{"formula": "Cu3Au-type ScPt3", "case": "neutral nitrogen interstitial, 32-atom cell", "xc": "DFT-PBE", "largest host-atom relaxation distance [Å]": 0.130}
{"formula": "hexagonal close-packed K", "case": "(0001) surface, 15.6 Å film", "experiment": "K (Im-3m): work function = 2.2 eV (photoelectric)", "xc": "AM05", "vacuum work function [eV]": 2.34}
{"formula": "HfZrS3Se", "sg": "P3m1", "case": "neutral hafnium vacancy (next to 6 S), 36-atom cell", "xc": "PBE+D3(BJ)", "average nearest-neighbor outward relaxation at the defect site [Å]": -0.245, "largest host-atom relaxation distance [Å]": 0.945}
{"formula": "Pd2Pt2GeSi3", "sg": "Pm", "xc": "RPBE", "remark": "doubtful: it includes the strain energy of another functional's geometry", "E_form [eV per atom]": -0.50}
{"formula": "Fe2Si", "sg": "I4/mmm", "xc": "DFT-PBEsol", "electronic DOS in a window of about ±0.2 eV centered on the Fermi energy [states/eV per atom]": 0.739, "average Fermi velocity [10⁵ m/s]": 2.930, "DOS spin polarization near E_F [%]": 31.82, "max. atomic spin moment m_s [Bohr magnetons]": 1.170}
{"formula": "NbMoAl10", "sg": "R-3", "case": "neutral molybdenum-on-niobium antisite, 48-atom cell", "xc": "rVV10", "electronic DOS in a window of about ±0.4 eV centered on the Fermi energy [states/eV per atom]": 0.222}
{"formula": "GaAlAsSb", "sg": "Pm", "xc": "DFT-PBE", "Ga–neighbour distance averaged over the 4 closest atoms [Å]": 2.599}
{"formula": "ScGaO3", "sg": "C2/m", "xc": "DFT-PBE", "calculated minimum direct energy gap [eV]": 3.512}
{"formula": "TlAlPAs", "sg": "P3m1", "case": "(11-20) surface, 10.3 Å film", "xc": "DFT-PBEsol", "surface energy γ [J m-2]": 0.42}
{"formula": "InS", "sg": "C2/m", "case": "isolated sheet, 3 layers", "xc": "r2SCAN+D4", "valence band maximum below the vacuum level [eV]": 6.03}
{"formula": "Zr4PtZn", "sg": "C2/m", "case": "(100) surface, 16.1 Å film", "xc": "DFT (LDA)", "remark": "doubtful: the cell's symmetry or starting geometry may have kept it from a lower structure", "surface energy γ [J m-2]": 2.26}
{"formula": "Nb3Te4", "sg": "P63/m", "experiment": "volume = 25.69 Å³/atom (diffraction)", "xc": "DFT-PBE", "cell volume per atom [Å3/atom]": 26.5}